First-principles data

Li9Mg7N8 (F-43m, #216) / r²SCAN (remark: the magnetic order is undecided) / largest atomic moment: 0.15 μB / magnetisation: 0.04 T / size of the spin polarisation at Fermi level: 60 % / lead of parallel spins over the best other order: 3.7 meV per magnetic atom
Mn2FeAuTe4 (P2221, #17) / r²SCAN / largest atomic moment: 4.35 μB / magnetisation: 0.00 T / lead of parallel spins over the best other order: -154 meV per magnetic atom
RuReO4 (I41md, #109) / r²SCAN / largest atomic moment: 0.32 μB / magnetisation: 0.00 T / size of the spin polarisation at Fermi level: 0.0 % / lead of parallel spins over the best other order: -6.7 meV per magnetic atom
Fe3GaN (R-3m) / r²SCAN / largest atomic moment: 2.22 μB / magnetisation: 0.00 T / size of the spin polarisation at Fermi level: 0.0 % / lead of parallel spins over the best other order: -14 meV per magnetic atom
Cs2CuBr2Cl2 (I4/mmm) / r2SCAN+rVV10 (remark: the magnetic order is undecided) / largest atomic moment: 0.55 μB / magnetisation: 0.05 T / size of the spin polarisation at Fermi level: 100 % / lead of parallel spins over the best other order: 0.0 meV per magnetic atom
SrMnO3 (Pm-3m) / r2SCAN+U / largest atomic moment: 2.51 μB / magnetisation: 0.00 T / lead of parallel spins over the best other order: -68 meV per magnetic atom; vs experiment: ordered moment 2.6 μB (for Mn, 77 K, neutron diffraction)
MnFeO4 (P312) / r²SCAN / largest atomic moment: 3.79 μB / magnetisation: 0.21 T / size of the spin polarisation at Fermi level: 100 % / lead of parallel spins over the best other order: -77 meV per magnetic atom
VFeNi2 (P4/mmm, #123) / r²SCAN / largest atomic moment: 2.54 μB / magnetisation: 0.22 T / size of the spin polarisation at Fermi level: 92 %
CuFeBr4 (P-42c) / r2SCAN+rVV10 / largest atomic moment: 3.68 μB / magnetisation: 0.00 T / lead of parallel spins over the best other order: -5 meV per magnetic atom
SrCdOsO5 (C2/c, #15) / r²SCAN / largest atomic moment: 0.77 μB / magnetisation: 0.00 T / lead of parallel spins over the best other order: -51.8 meV per magnetic atom
LiFe2NbO6 (R3, #146) / r2SCAN+U / largest atomic moment: 3.93 μB / magnetisation: 0.00 T / lead of parallel spins over the best other order: -125 meV per magnetic atom
Cr4Si3F24 (R-3) / r2SCAN+U / largest atomic moment: 2.39 μB / magnetisation: 0.20 T / lead of parallel spins over the best other order: -2 meV per magnetic atom
Ca4La3Au3 (P63mc) / r²SCAN / largest atomic moment: 0.15 μB / magnetisation: 0.06 T / size of the spin polarisation at Fermi level: 23 % / lead of parallel spins over the best other order: 20.3 meV per magnetic atom
LaHf2Zn9 (R-3m) / r²SCAN / largest atomic moment: 0.44 μB / magnetisation: 0.11 T / size of the spin polarisation at Fermi level: 17 % / lead of parallel spins over the best other order: 10 meV per magnetic atom
Sr2TiVO6 (P4/mmm, #123) / r²SCAN / largest atomic moment: 0.76 μB / magnetisation: 0.10 T / size of the spin polarisation at Fermi level: 100 % / lead of parallel spins over the best other order: 7 meV per magnetic atom
NaMnO(PO4) (C2/c) / r²SCAN / largest atomic moment: 2.25 μB / magnetisation: 0.00 T / lead of parallel spins over the best other order: -81 meV per magnetic atom
Sr2PdTeO6 (P21/c, #14) / r²SCAN / largest atomic moment: 1.24 μB / magnetisation: 0.00 T / lead of parallel spins over the best other order: -42.3 meV per magnetic atom
Co2TaWTe2 (R3m, #160) / r2SCAN+rVV10 (remark: the magnetic order is undecided) / largest atomic moment: 0.51 μB / magnetisation: 0.09 T / size of the spin polarisation at Fermi level: 97 % / lead of parallel spins over the best other order: 0.0 meV per magnetic atom
Na3Zn2IrO6 (C2/m, #12) / r²SCAN (remark: the magnetic order is undecided) / largest atomic moment: 0.84 μB / magnetisation: 0.00 T / size of the spin polarisation at Fermi level: 0.0 % / lead of parallel spins over the best other order: -3 meV per magnetic atom
Cs2FeSbSe5 (C2/m, #12) / r2SCAN+rVV10 / largest atomic moment: 3.45 μB / magnetisation: 0.00 T
YMn4B (P6/mmm, #191) / r²SCAN / largest atomic moment: 3.53 μB / magnetisation: 0.65 T / size of the spin polarisation at Fermi level: 53 % / lead of parallel spins over the best other order: -130.5 meV per magnetic atom
Ba2Ni3O5 (I-4m2, #119) / r²SCAN / largest atomic moment: 1.48 μB / magnetisation: 0.00 T / lead of parallel spins over the best other order: -192 meV per magnetic atom
Rb2NaPdF6 (I4/mmm, #139) / r²SCAN (remark: the magnetic order is undecided) / largest atomic moment: 0.61 μB / magnetisation: 0.00 T / lead of parallel spins over the best other order: -1 meV per magnetic atom
CrAsO4 (P21/c) / r2SCAN+U / largest atomic moment: 2.39 μB / magnetisation: 0.00 T / lead of parallel spins over the best other order: -13.5 meV per magnetic atom
Na2MnSe4 (I-42d, #122) / r²SCAN / largest atomic moment: 4.23 μB / magnetisation: 0.00 T / lead of parallel spins over the best other order: -59 meV per magnetic atom
La2HfTiO6 (P21/c) / r²SCAN / largest atomic moment: 1.09 μB / magnetisation: 0.00 T / lead of parallel spins over the best other order: -20 meV per magnetic atom
CoTi2Se4 (C2/m, #12) / r²SCAN / largest atomic moment: 1.84 μB / magnetisation: 0.00 T / size of the spin polarisation at Fermi level: 0.0 %
Cs2VSb2 (Ibam, #72) / r2SCAN+rVV10 / largest atomic moment: 1.76 μB / magnetisation: 0.00 T / lead of parallel spins over the best other order: -1 meV per magnetic atom
ilmenite NiMnO3 (R-3, #148) / PBE+U / largest atomic moment: 2.70 μB / magnetisation: 0.23 T / lead of parallel spins over the best other order: -27 meV per magnetic atom; vs experiment: ordered moment 2.2 μB (for Mn, neutron diffraction), saturation magnetisation 0.126 T (ilmenite, 298 K)
LaCo2As2 (I4/mmm) / r²SCAN / largest atomic moment: 1.03 μB / magnetisation: 0.27 T / size of the spin polarisation at Fermi level: 4 % / lead of parallel spins over the best other order: 5 meV per magnetic atom; vs experiment: saturation moment per atom 0.2 μB (single crystal, 2 K, magnetization against field)
ZrTi3Sb2 (P-3m1, #164) / r²SCAN / largest atomic moment: 1.07 μB / magnetisation: 0.00 T / size of the spin polarisation at Fermi level: 0.0 % / lead of parallel spins over the best other order: -62 meV per magnetic atom
EuF2 (P-62m) / r²SCAN / largest atomic moment: 6.76 μB / magnetisation: 1.87 T / lead of parallel spins over the best other order: 1 meV per magnetic atom